DFT (PBEsol) run on monoclinic HfO2 finished: calculated smallest direct gap = 4.132 eV; vs experiment: smallest direct gap = 5.61 eV (monoclinic, powder, 300 K, diffuse reflectance)
revPBE run on chalcopyrite CuAlTe2 finished: calculated smallest direct gap = 1.027 eV; vs experiment: band gap = 2.06 eV (approximate)
HSE06@PBE run on Ba2AgSb (Fm-3m) finished: calculated smallest direct gap = 0.941 eV
HSE06@PBE run on InGaSSe (R3m), sheet, 2 layers finished: calculated smallest direct gap = 2.011 eV
HSE06+D3(BJ)-ATM run on (11-20) Mg3ZnO4 surface (R-3m), 6.0 Å thick layer finished: calculated smallest direct gap = 2.895 eV
HSE06@PBE run on (010) γ-Y2Si2O7 surface (P2_1/c), 10.8 Å thick layer finished: calculated smallest direct gap = 5.900 eV
PW91 run on (010) In2AlP2Sb surface (Imm2), 8.5 Å thick layer finished: calculated smallest direct gap = 0.711 eV
HSEsol run on zinc blende AlP finished: calculated smallest direct gap = 3.904 eV; vs experiment: smallest direct gap = 3.56 eV (300 K)
hybrid DFT (HSE06) run on HfZr2S6 (P-3m1) finished: calculated smallest direct gap = 1.029 eV
HSE06@PBE run on SiGe2N4 (P2_1/m) finished: calculated smallest direct gap = 4.513 eV
hybrid DFT (HSE06) run on MgCd2Zn2Te5 (R3m), (11-20) surface, 8.9 Å film finished: calculated smallest direct gap = 2.554 eV
HSE03 run on InGaAs2 (P3m1), (11-20) surface, 6.3 Å film finished: calculated smallest direct gap = 1.684 eV; vs experiment: Ga0.5In0.5As (alloy, F-43m): band gap = 0.72 eV (polycrystal, 300 K, direct, n = 5e16 to 2.5e18 cm-3, photoconductivity)